When rhombohedral AlBiTi2O6 [R3, #146] is calculated with PBE, the computed band gap is 0.00 eV. We ran PBEsol on the (10-10) surface of hcp Zn (13.8 Å thin film) and found that its computed band gap is 0.00 eV. Measurements on bulk Zn (P63/mmc) find a band gap of 0 eV (a metal, no gap). We ran HSE06+D3(BJ) on the (110) surface of Cs2YAgF6 [Fm-3m] (13.3 Å film) and found that its computed band gap is 4.51 eV. When the (001) surface of orthorhombic BaSiN2 [Cmce, #64] (7.6 Å thin film) is calculated with PBEsol, the computed band gap is 1.81 eV. In the lab, bulk BaSiN2 (Cmce) shows a band gap of 4.1 eV (powder, diffuse reflectance). We ran PBEsol0 on CsRbSnI6 [F-43m] and found that its computed band gap is 1.31 eV. We ran HSE06 on tetragonal TiZrBa2O6 [P4mm, #99] and found that its computed band gap is 3.91 eV. Measurements on TiZrBa2O6 (alloy, Pm-3m) find a band gap of 3.3 eV (diffuse reflectance). We ran HSE03 on a sheet of rhombohedral Bi2Te3 [R-3m, #166] (thickness of 3 layers) and found that its computed band gap is 0.66 eV. Experiment gives Bi2Te3 (rhombohedral tetradymite, R-3m) a band gap of 0.14 eV (film, 10 layers, 300 K, ARPES). When the (100) surface of tetragonal TaLaO4 [I-4m2, #119] (4.0 Å thin film) is calculated with PBE, the computed band gap is 4.00 eV. When orthorhombic K2Se3 [Cmc2_1, #36] is calculated with HSE06@PBE, the computed band gap is 1.33 eV. When a sheet of rhombohedral AgP2BiSe6 [R-3, #148] (number of layers: 1) is calculated with HSE06@PBE, the computed band gap is 2.53 eV. In the lab, bulk AgP2BiSe6 (R-3) shows a band gap of 1.44 eV (single crystal, optical transmission). When the (110) surface of zinc-blende Si0.5Ge0.5 [F-43m, #216] (3.9 Å thick hydrogen-passivated film) is calculated with rSCAN, the computed band gap is 2.43 eV. In the lab, Si0.5Ge0.5 (alloy, amorphous) shows an optical gap of 1.45 eV (film, hydrogenated a-Si,Ge:H, about 50 at.% Ge, glow discharge, Tauc plot). When the (001) surface of NbPS [Immm] (11.9 Å film) is calculated with LDA, the computed band gap is 0.00 eV. In experiments on bulk NbPS (Immm), the band gap is 0 eV (a metal, no gap). We ran HSE06@PBE on rhombohedral ZnTlY3As3P [R3m, #160] and found that its computed band gap is 1.37 eV. We ran PBEsol on the (110) surface of FeCoNiAl [P4mm] (4.1 Å film) and found that its computed band gap is 0.00 eV. When CuAu-ordered Ga0.5Al0.5N [P-4m2, #115] is calculated with HSE06@PBE, the computed band gap is 3.95 eV. We ran PBE on the (010) surface of monoclinic ordered AlP0.25As0.75 [Cm, #8] (10.0 Å thin film) and found that its computed band gap is 0.86 eV. We ran HSE06@PBE on the (110) surface of AlAs (6.0 Å thin film) and found that its computed band gap is 0.88 eV. As measured, bulk AlAs (F-43m) has a band gap of 2.16 eV (298 K). We ran HSE06@PBE on the (100) surface of rutile-type ZrO2 [P4_2/mnm, #136] (9.8 Å thin film) and found that its computed band gap is 5.88 eV. In experiments on bulk ZrO2 (phase not stated), the band gap is 5.8 eV. We ran PBE on the (10-10) surface of 1T-PdTe2 (7.1 Å thin film) and found that its computed band gap is 0.00 eV. In experiments on bulk PdTe2 (C6, P-3m1), the band gap is 0 eV (a metal, no gap). When the (110) surface of AgPb [Pm-3m] (15.5 Å film) is calculated with PBE, the computed band gap is 0.00 eV. We ran PBE on rhombohedral ReNa2I6 [R-3, #148] and found that its computed band gap is 0.78 eV. We ran HSE06@PBE on rhombohedral Tl3AsSe3 [R3m, #160] and found that its computed band gap is 0.72 eV. When it is measured, the band gap is 1.3 eV. We ran LAK on monoclinic Ge3Hf2SiN8 [C2, #5] and found that its computed band gap is 3.67 eV. When orthorhombic ordered W0.5Mo0.5Se2 [Pmma, #51] is calculated with r2SCAN+rVV10, the computed band gap is 0.85 eV. When W0.5Mo0.5Se2 (monolayer, P63/mmc) is measured, the optical gap is 1.57 eV (monolayer, 300 K, photoluminescence).